Computed values

PBEsol run on InAu2PbSn2 (space group R3m, no. 160) finished: average DOS within approximately ±0.2 eV of the Fermi level = 0.362 states/eV per atom
PBEsol run on YLuCl6, ultrathin sheet, in-plane ε_xx = ε_yy = +3% finished: mean nearest-neighbor separation = 2.598 Å, thickness between the outermost atoms = 2.933 Å, shortest Cl–neighbor distance in the first coordination shell = 2.591 Å, distance from Cl to its farthest first-shell neighbor = 2.644 Å
PET-OMat-S (machine-learned potential) run on cubic strontium molybdate(IV) (space group Pm-3m, no. 221) (remark: without LO-TO splitting) finished: highest Γ-point phonon frequency = 564 cm-1
PBE run on HfN (space group Fm-3m), on the lattice of TiN finished: average DOS within approximately ±0.2 eV of the Fermi level = 0.244 states/eV per atom, mean carrier speed at the Fermi energy = 12.88 10⁵ m/s
PBEsol run on ZnAl2PbO6 (space group P-6m2, no. 187) finished: calculated energy gap = 0.00 eV
PBE run on K4Sb2O5 (space group Amm2, no. 38), uniaxially strained by -3.6% along [001] finished: distance from K to its farthest first-shell neighbor = 2.920 Å, mean transverse normal strain = 0.710 %
PBE run on Sr3Mg3N4 (space group P2/m, no. 10) (remark: without LO-TO splitting) finished: highest Γ-point phonon frequency = 690 cm-1
MACE-MPA-0 (machine-learned potential) run on In2AlGaO6 (space group Cm), +0.75% biaxial strain in the (001) plane finished: energy relative to the unstrained structure = 1.141 meV/atom, mean in-plane stress (negative in compression) = 1.923 GPa
PET-OMat-S (machine-learned potential) run on CaCu5-type LaCo5, under biaxial strain of +1.2% in the (11-20) plane finished: cell volume per atom = 14.5 Å^3/atom; vs measured: unstrained LaCo5 (P6/mmm): volume = 14.96 Å³/atom (diffraction)
PET-OMAD-S (machine-learned potential) run on Mg2PtCd (space group P63/mmc, no. 194) finished: enthalpy of formation = -0.45 eV per atom
PBE run on LuCo6Ge6 (space group P6/mmm, no. 191) finished: enthalpy of formation = -0.35 eV per atom
PBEsol run on CoFeB (space group Ima2, no. 46), under biaxial strain of -0.8% in the (001) plane finished: average DOS within approximately ±0.2 eV of the Fermi level = 0.745 states/eV per atom, DOS spin polarization near E_F = -24.21 %, highest spin moment of any atom = 1.915 μB, energy relative to the unstrained structure = 1.643 meV/atom, mean in-plane stress (negative in compression) = -3.737 GPa
PBE run on Li6Se2ClI (space group P4/mmm) finished: ρ = 2.617 g/cm^3, mean nearest-neighbor separation = 2.614 Å, lattice constant a = 4.857 Å, c = 9.735 Å, ⟨d_NN⟩ (Se site, 6-fold coordination) = 2.432 Å
PBE run on AgCuAu2 (space group P4/mmm, no. 123), with the lattice vectors of AgCuZn2 finished: mean nearest-neighbor separation = 2.629 Å, ⟨d_NN⟩ (Au site, 13-fold coordination) = 2.797 Å
PBE run on HfZrN2 (space group C2/m), +1% uniaxial strain along [100] finished: distance from N to its farthest first-shell neighbor = 2.327 Å, mean transverse normal strain = -0.286 %
LDA run on ScMo2Cr (space group P2/m, no. 10) finished: average DOS within approximately ±0.2 eV of the Fermi level = 1.042 states/eV per atom, mean carrier speed at the Fermi energy = 3.616 10⁵ m/s
PBEsol run on Be3MnAu3Hg (space group R3), +1.5% biaxial strain in the (0001) plane finished: net magnetization = 0.00 μ_B/atom
PET-OMat-S (machine-learned potential) run on HfZr2CN2 (space group C2/m, no. 12) (remark: without LO-TO splitting) finished: highest Γ-point phonon frequency = 610 cm-1
PBEsol run on InGa2AlP4 (space group Pm), +0.5% biaxial strain in the (010) plane finished: calculated E_g^dir = 0.932 eV
PBE run on Cs3RbF4 (space group Cmmm) finished: lattice constant a = 8.537 Å, lattice parameter b = 12.07 Å, c = 4.263 Å, ρ = 4.237 g/cm^3, mean nearest-neighbor separation = 2.987 Å, shortest Rb–neighbor distance in the first coordination shell = 2.956 Å
PBEsol run on spinel silicon nitride finished: relative energy E_rel (reference: P63/m structure) = 77.69 meV/atom
PBEsol run on cubic boron nitride finished: G_VRH = 389.5 GPa, VRH Young's modulus = 875.8 GPa, second-order elastic constant C11 = 795.9 GPa, second-order elastic constant C12 = 184.8 GPa, second-order elastic constant C44 = 458.2 GPa; vs measured: shear modulus = 405 GPa (cubic, polycrystal, 298 K), Young's modulus = 846 GPa (cubic, 298 K), C11 = 820 GPa (cubic, 298 K), C12 = 190 GPa (cubic, 298 K), C44 = 480 GPa (cubic)
PBEsol run on ordered Mg0.5Zn0.5Cl2, ultrathin sheet finished: calculated energy gap = 4.85 eV
LDA run on stannite-type CZTS, uniaxially strained by -1.6% along [001] finished: cell volume per atom = 19.1 Å^3/atom; vs measured: unstrained Cu2ZnSnS4 (I-4): volume = 20.02 Å³/atom (293 K, diffraction)
PBE0 run on BaPbHf2O6 (space group Amm2, no. 38) finished: calculated E_g^dir = 5.916 eV
PBEsol run on ilmenite cadmium metastannate (space group R-3, no. 148), uniaxially strained by +1.6% along [0001] finished: energy relative to the unstrained structure = 1.174 meV/atom, axial stress under uniaxial loading (tensile positive) = 2.032 GPa
PBEsol run on NaLiAg2In4S8 (space group C2, no. 5), (001)-plane biaxial strain: +4.5%, cell clamped out of plane finished: m_h* (harmonic average over directions) = 0.491 mₑ, energy relative to the unstrained structure = 29.72 meV/atom, mean in-plane stress (negative in compression) = 3.994 GPa
r2SCAN run on MgCoTe2 (space group P-4m2, no. 115) (remark: not the ground state; doubtful) finished: DOS spin polarization near E_F = -18.14 %, highest spin moment of any atom = 2.219 μB
PBE run on K2MgHfO4 (space group C2/m), -2% uniaxial strain along [001] finished: energy relative to the unstrained structure = 2.660 meV/atom, axial stress under uniaxial loading (tensile positive) = -3.065 GPa
r2SCAN+rVV10 run on Hf2NbCN2 (space group Immm) finished: average DOS within approximately ±0.2 eV of the Fermi level = 0.291 states/eV per atom
PET-OMAD-S+D3(BJ) (machine-learned potential) run on ordered In0.5Ga0.5Se (space group R3m, no. 160), +4.5% axial strain along [1-100] at fixed cross-section (remark: without LO-TO splitting) finished: highest Γ-point phonon frequency = 258 cm-1
EAM (force field) run on CoPdNi2 (space group Pmm2, no. 25) finished: lowest q = 0 optical phonon frequency ν_opt (minus sign if imaginary) = 105.3 cm-1